stibnite Sb2S3 (Pnma) by rVV10 -> atomic volume 25 Å3/atom [experiment: volume = 24.38 Å³/atom (293 K, diffraction)]